{"formula": "Sr3Ru2O7", "sg": "I4/mmm", "case": "+1% uniaxial strain along [100]", "xc": "DFT (PBE)", "calculated bandgap [eV]": 0.00}
{"formula": "gallium selenide (GaSe)", "case": "sheet", "xc": "HSEsol", "calculated bandgap [eV]": 2.84}
{"formula": "KTaO3", "sg": "Pm-3m", "observed": "band gap 3.6 eV (n-type)", "xc": "HSE06 hybrid DFT", "calculated bandgap [eV]": 3.59}
{"formula": "KBe2BO3F2", "sg": "R32, no. 155", "case": "initialized in the C2 phase", "observed": "optical gap 8.43 eV (UV absorption edge)", "xc": "HSE06 hybrid DFT", "calculated bandgap [eV]": 8.06}
{"formula": "O3-NaRhO2", "sg": "R-3m", "case": "+0.75% biaxial strain in the (0001) plane", "observed": "unstrained NaRhO2 (R-3m): band gap 1.8 eV (298 K, UV-vis diffuse reflectance)", "xc": "HSE06 hybrid DFT", "calculated bandgap [eV]": 3.18}
{"formula": "WReS4", "case": "sheet, uniaxial strain of +2% in the sheet plane, transverse to the shortest primitive vector, no Poisson relaxation", "xc": "DFT-LDA", "calculated bandgap [eV]": 0.00}
{"formula": "BaZrTe6", "sg": "Amm2", "xc": "PBEsol+D3(BJ)", "calculated bandgap [eV]": 0.00}
{"formula": "VMoS2Te2", "sg": "P-6m2, no. 187", "xc": "r2SCAN+rVV10", "calculated bandgap [eV]": 0.00}
{"formula": "MoC2", "sg": "P6222, no. 180", "xc": "WC", "calculated bandgap [eV]": 0.00}
{"formula": "antifluorite sodium oxide", "case": "+2.4% biaxial strain parallel to (110)", "xc": "HSE06@PBE", "calculated bandgap [eV]": 3.32}
{"formula": "La2Au2GeIn", "sg": "P3m1, no. 156", "case": "+1% uniaxial deformation along [1-100]", "xc": "DFT (PBEsol)", "calculated bandgap [eV]": 0.00}
{"formula": "NiWSi4", "sg": "F222, no. 22", "xc": "DFT-LDA", "calculated bandgap [eV]": 0.00}